* Cr₄PdAlS₈ [F4̄3m], up-up-down-down spin configuration: PBEsol total magnetic moment per atom 0.00 μB per atom
* USbBi [P4/nmm], under biaxial strain of +3.6% in the (001) plane, other dimensions fixed: r2SCAN total magnetic moment per atom 0.00 μB per atom
* CoAu₄Mg₃ [I4/mmm]: PBEsol total magnetic moment per atom 0.20 μB per atom
* Mo₄CrMn₃ [P4/mmm]: r2SCAN (remark: doubtful) total magnetic moment per atom 0.59 μB per atom
* VHf₂Se₆ [P3̄1m]: r2SCAN total magnetic moment per atom 0.13 μB per atom
* NdNi₄Cu [Cmmm], (001)-plane biaxial strain: +0.75%: PBEsol (remark: doubtful: the run may have ended in a false, metastable or unconverged electronic or spin state) total magnetic moment per atom 0.42 μB per atom
* Co2Sn3 [P-4c2], -2% biaxial strain in the (001) plane: PBEsol (remark: doubtful) total magnetic moment per atom 0.12 μB per atom
* KLuFeCl₆ [P312]: WC total magnetic moment per atom 0.44 μB per atom
* HfFe2 [Fd-3m]: PBEsol+SOC total magnetic moment per atom 1.00 μB per atom; vs measured: saturation moment per atom = 1.12 μB (4.2 K, saturation magnetization)
* Sm₂Cu₂In [Cmmm]: PBEsol total magnetic moment per atom 2.37 μB per atom
* YInMn₂O₇ [Imma]: r²SCAN-L total magnetic moment per atom 0.55 μB per atom
* Cr3Ge [Fm-3m], +1% biaxial strain in the (111) plane, other dimensions held: r2SCAN total magnetic moment per atom 0.50 μB per atom